DFT results

We ran DFT-HSE06 on palladium silicide (Pd₂Si) (space group R-3m) and found that its density of states within about 0.2 eV of the Fermi level is 0.184 states/eV per atom.
We ran DFT-r2SCAN on Co4Zn (space group I4/m) (at 8 GPa) and found that its density of states within about 0.2 eV of the Fermi level is 0.678 states/eV per atom, its spin polarisation near the Fermi level is -59.58 % and its largest spin moment on one atom is 1.810 μB.
When PtNO2F6 (space group Cmmm) (at 3 GPa) is calculated with rVV10, the density of states within about 0.2 eV of the Fermi level is 0.638 states/eV per atom, the spin polarisation near the Fermi level is -73.06 % and the largest spin moment on one atom is 0.397 μB.
We ran optB88-vdW on Ta2SiGe (space group Amm2) (remark: doubtful: it relaxed to a cell whose proportions differ from the given one's by over 8%) and found that its density of states within about 0.2 eV of the Fermi level is 0.727 states/eV per atom and its mean Fermi velocity is 3.710 10⁵ m/s.
In the lab, Co4N (Pm-3m) shows an ordered moment of 1.48 μB (film, for Co, 300 K, XMCD). When gamma′-tetracobalt nitride (+1% strain applied along the [111] axis) is calculated with WC, the density of states within about 0.2 eV of the Fermi level is 1.357 states/eV per atom, the spin polarisation near the Fermi level is -79.78 % and the largest spin moment on one atom is 1.913 μB.
When Nb₂W (space group P-1) (at the lattice parameters of WMo₂) is calculated with HISS, the density of states within about 0.2 eV of the Fermi level is 0.694 states/eV per atom.
When ZnCoSi (space group P2₁/m) (at the lattice parameters of CoAlSi) is calculated with r²SCAN-L, the density of states within about 0.2 eV of the Fermi level is 0.450 states/eV per atom.
When CuBa₂O₃ (space group Immm) (+0.5% strain applied along the [001] axis) is calculated with DFT (LDA), the density of states within about 0.2 eV of the Fermi level is 0.120 states/eV per atom.
When SnNBr (space group P4/nmm) is calculated with rVV10+U (remark: doubtful), the density of states within about 0.2 eV of the Fermi level is 0.386 states/eV per atom.
We ran DFT-HSE06 on Pd₂BaP₄ (space group I4/mmm) and found that its density of states within about 0.2 eV of the Fermi level is 0.159 states/eV per atom.
When Ru₄NbWTi₂ (space group P4/mmm) is calculated with r²SCAN+D3(BJ), the density of states within about 0.2 eV of the Fermi level is 1.276 states/eV per atom.
We ran DFT-HSE06 on Al₂CuNiZn₂Ti₂ (space group P-4m2) and found that its density of states within about 0.2 eV of the Fermi level is 0.370 states/eV per atom.
We ran DFT-PBEsol on MoNbTi₃Si₃ (space group P4mm) and found that its density of states within about 0.2 eV of the Fermi level is 0.817 states/eV per atom.
When Ni₂PdHfGe₂ (space group P4mm) (+3% (001) biaxial strain, out-of-plane dimension fixed) is calculated with DFT-PBEsol, the density of states within about 0.2 eV of the Fermi level is 1.025 states/eV per atom, the Drude plasma energy (mean over directions) is 3.498 eV, the Drude plasma energy (in the basal plane) is 3.830 eV, the resistivity times mean free path, ρλ (mean over directions) is 11.21 10⁻¹⁶ Ω m², the resistivity times mean free path, ρλ (in the basal plane) is 9.723 10⁻¹⁶ Ω m² and the resistivity times mean free path, ρλ (along c) is 16.14 10⁻¹⁶ Ω m².
We ran DFT-r2SCAN on SnAgPdBaGe (space group Imm2) and found that its density of states within about 0.2 eV of the Fermi level is 0.500 states/eV per atom.
When Ti4VIr3 (space group I4/mmm) is calculated with BLYP, the density of states within about 0.2 eV of the Fermi level is 0.464 states/eV per atom.